Simulation summary

compound, symmetry, system, experiment, theory, atomic volume [Å³ per atom]
rhombohedral CdGePAs, R3m, -, -, rev-vdW-DF2, 25.6
orthorhombic Sn2Si3Ge5, Imm2, -, -, DFT (r2SCAN), 23.9
hexagonal niobium diselenide, P63/mmc, at 2 GPa, NbSe2 (P63/mmc) at ambient pressure: volume = 21.44 Å³/atom (diffraction), r²SCAN+rVV10, 21.2
orthorhombic InGa2P3, Imm2, at 4 GPa, -, PET-OMAD-S (machine-learned potential), 20.7